First-principles data

CaCP2 [R-3m, no. 166] by DFT (LDA) → calculated direct gap Eg,dir 0.584 eV
RbIrSe2 [R-3m] by DFT (r2SCAN) → heat of formation -0.75 eV per atom
YCu4Ag [F-43m, no. 216] by DFT (LDA) → heat of formation -0.27 eV per atom
CeSH [P63/mmc] by hybrid DFT (HSE06) → heat of formation -1.97 eV per atom
BaLu2ZnSe5 [I4/mcm, no. 140] by TASK → calculated band gap 1.59 eV
Rb2KTeF [P4/mmm, no. 123] by DFT (r2SCAN) → Γ-point frequency of the computational cell's topmost phonon branch 228.4 cm^-1, enthalpy of mixing ΔH_mix from the Pm-3m end members Rb3TeF and K3TeF 9.057 meV atom⁻¹
silicon tetrabromide [I-42m, no. 121], under 2 GPa by HSE06+D3 → calculated band gap 5.33 eV
RhAl3 [Pm-3n, no. 223] by hybrid DFT (HSE06) (remark: doubtful: it includes the strain energy of another functional's geometry) → heat of formation -0.74 eV per atom
1T-platinum ditelluride, sheared by +1.5% between the [1-100] and [11-20] axes by HSEsol → minimum optical phonon frequency ω_min at the Γ point (imaginary modes negative) 113.7 cm^-1
ordered TiRhAs0.5P0.5 [P-4m2, no. 115] by DFT-PBEsol → calculated band gap 0.81 eV
Ni4GaGe3 [Im-3m, no. 229] by DFT-PBEsol → bulk modulus B 157 GPa
potassium bismuth sulfide [P-3m1, no. 164] by BEEF-vdW → heat of formation -0.86 eV per atom
TiZn2Sb [I-4m2, no. 119] by DFT (r2SCAN) → mean density of states in a window of roughly ±0.2 eV centred on EF 0.475 states/eV per atom, average vF 4.063 10⁵ m/s, ħω_p (directional average) 3.830 eV, in-plane Drude plasma frequency 4.090 eV, Drude ħω_p (c-axis component) 3.246 eV, direction-averaged resistivity scaling figure of merit (ρ0λ) 16.29 10⁻¹⁶ Ω m²
ordered Mg0.8Hg0.2S [R3m, no. 160] by DFT-PBEsol → c13 40.34 GPa, c33 91.63 GPa, c44 15.24 GPa, Hill-averaged Poisson ratio 0.364, polycrystalline P-wave velocity 4.965 km s⁻¹, transverse wave speed cT in a polycrystalline solid 2.295 km s⁻¹
CSe [Pnma, no. 62] by HSE06+D3 (remark: without LO-TO splitting) → highest-frequency Γ mode without LO–TO splitting 1100 cm^-1
MnNbAl [P63/mmc, no. 194] by TM → calculated band gap 0.00 eV
TiTaNbIr [F-43m, no. 216] by DFT (LDA) → calculated band gap 0.00 eV
chalcopyrite ZnSiP2 [I-42d], -3% uniaxial strain along [110] by r2SCAN+D3(BJ)-ATM → volume 18.4 Å3/atom
HfSnO4 [Cmmm, no. 65], m/n superlattice, m = 1, n = 1 by DFT-PBEsol → Tr(κL)/3 at 300 K 30.30 W/(m·K), mean phonon thermal conductivity κph at 300 K, excluding phonon-isotope scattering 30.85 W/(m·K)
baddeleyite-type NbNO [P21/c, no. 14], (010)-plane biaxial strain: +1.5%, cell clamped out of plane by DSH → calculated band gap 3.02 eV; vs measured: NbNO (P21/c): band gap = 2.1 eV (film)
KAgH2F4 [I422, no. 97] by mBEEF → volume 12.8 Å3/atom
lanthanum nickel borocarbide [I4/mmm, no. 139] by hybrid DFT (HSE06) → heat of formation -0.45 eV per atom
ZnHgSe2 [P-4m2] by PET-MAD-S 1.6+D3(BJ) (machine-learned potential) → enthalpy of mixing ΔH_mix from the F-43m end members ZnSe and HgSe 16.13 meV atom⁻¹
Mg3Cd2HgS6 [P3m1] by optB86b-vdW (remark: doubtful: it includes the strain energy of another functional's geometry) → heat of formation -1.05 eV per atom